First-principles data

Crystal, Symmetry, Case, Functional, Remark, Result, measured
O5TiW, Pmn2_1, at p = 6 GPa, TPSS, -, calculated band gap 0.56 eV, -
AlGa2In3Sb6, P3m1, -, PET-OMat-S (machine-learned potential), -, volume 33.3 Å³ per atom, -
PbS2Zn, P3m1, -, LDA, -, mean electron effective mass 0.38 electron masses, -
cubic perovskite HfO3Pb, -, at p = 4 GPa, GGA-PBE, -, mean electron effective mass 0.27 electron masses, -
Ge2LaPd2, I4/mmm, -, GGA-PBE, -, calculated band gap 0.00 eV, "band gap = 0 eV (a metal, no gap)"
PdSi2Ti, P2_1/m, +1.2% (100) biaxial strain, GGA-PBEsol, -, "density of states within about 0.2 eV of the Fermi level 0.338 states/eV per atom; energy relative to the unstrained cell 2.173 meV/atom; mean in-plane stress, positive in tension 2.034 GPa", -
Ag3Li, P6_3/mmc, +2% (0001) biaxial strain, MS2, doubtful: it includes the strain energy of another functional's geometry, energy relative to the unstrained cell 3.458 meV/atom, -
bcc Sb, -, -, SCAN, -, density of states within about 0.2 eV of the Fermi level 0.581 states/eV per atom; mean Fermi velocity 14.95 10⁵ m/s, -
CoRu3Si4, Pm, -, PET-OMat-S (machine-learned potential), -, volume 13.2 Å³ per atom, -
Co12P7Ti2, P-6, -, GGA-PBEsol, -, net magnetic moment 0.23 μB per atom, -
Cl2Mn, P-3m1, -, rev-vdW-DF2, not the ground state, density 3.119 g/cm³; mean distance to the nearest neighbour 2.530 Å; lattice constant a 3.660 Å; lattice constant c 5.773 Å; mean distance from the Mn site to its 6 nearest neighbours 2.530 Å, Cl2Mn (R-3m): density = 2.98 g/cm³ (given as specific gravity)
HfO4V, Cmmm, -, PW91, -, net magnetic moment 0.17 μB per atom, -
VCl3, R-3, -, r²SCAN, not the ground state, largest spin moment on one atom 1.755 μB, -
AuFeO2, C2/m, -, GGA-PBEsol, -, formation energy -0.80 eV per atom, -
B2 HgLa, -, -, r²SCAN, -, volume 29.6 Å³ per atom, volume = 28.25 Å³/atom (diffraction)
Fe4Se3Te, Pmm2, -1% (001) biaxial strain, GGA-PBEsol, -, longest distance from Fe to its first shell of neighbours 2.592 Å; strain normal to the (001) plane 0.817 %, -
Co2F7Na, C2/c, -, PBE+U, -, volume 12.6 Å³ per atom, -
FOSb, Pna2_1, -, PBE+D3(BJ), without LO-TO splitting, highest zone-center phonon frequency 672 cm⁻¹, -
SeTe3Ti2, P3m1, -, rev-vdW-DF2, -, bulk modulus 33 GPa, -
AlAs4Ga2In, P-4m2, uniaxial strain ε = -3.6% along [100], PET-OMAD-S+D3(BJ) (machine-learned potential), -, volume 23.0 Å³ per atom, -
TeZn, P6_3mc, uniaxial strain ε = +0.75% along [11-20], GGA-PBEsol, -, mean transverse strain -0.212 %, -
Si3Ti3V2, P6_3/mcm, +3% (10-10) biaxial strain, GGA-PBE, -, volume 15.0 Å³ per atom, -
Br3Zr, P6_3/mcm, -, r²SCAN+D3(BJ), -, calculated band gap 0.00 eV, -
BFe3Ga, Pm-3m, ferromagnetic (111) planes stacked antiferromagnetically, GGA-PBE, -, volume 11.7 Å³ per atom, -
MoSTe, R3m, -, GW (G0W0@PBE), -, calculated smallest direct gap 1.815 eV, -
AlLi, P-6m2, -, GGA-PBEsol, -, density 1.769 g/cm³; mean distance to the nearest neighbour 2.821 Å; lattice constant a 2.827 Å; lattice constant c 4.601 Å; mean distance from the Li site to its 12 nearest neighbours 2.824 Å, "AlLi (δ, cubic, Fd-3m): density = 1.725 g/cm³"
NiW, P4/mmm, -3.6% (001) biaxial strain, GGA-PBE, -, calculated band gap 0.00 eV, -
Hf4SSe7, -, nanosheet, GGA-PBE, -, mean distance to the nearest neighbour 2.652 Å; height between the outermost atoms 3.223 Å; lattice constant a 3.760 Å; lattice constant b 13.01 Å; mean distance from the Hf site to its 6 nearest neighbours 2.672 Å, -
AlAsInSb, Pmm2, "+3% biaxial strain in (100), no Poisson relaxation", PET-OMAD-S (machine-learned potential), -, "energy relative to the unstrained cell 18.50 meV/atom; mean in-plane stress, positive in tension 3.258 GPa", -
FeGe3La, I4mm, -, GGA-PBEsol, -, "resistivity times mean free path, ρλ (along c) 13.54 10⁻¹⁶ Ω m²", -
hcp V, P63/mmc, -, MACE-MPA-0 (machine-learned potential), -, volume 13.6 Å³ per atom, "V (Im-3m): volume = 13.83 Å³/atom (298 K, diffraction)"
As2In3Sb, P1, +1.5% (010) biaxial strain, r²SCAN, -, volume 31.3 Å³ per atom, -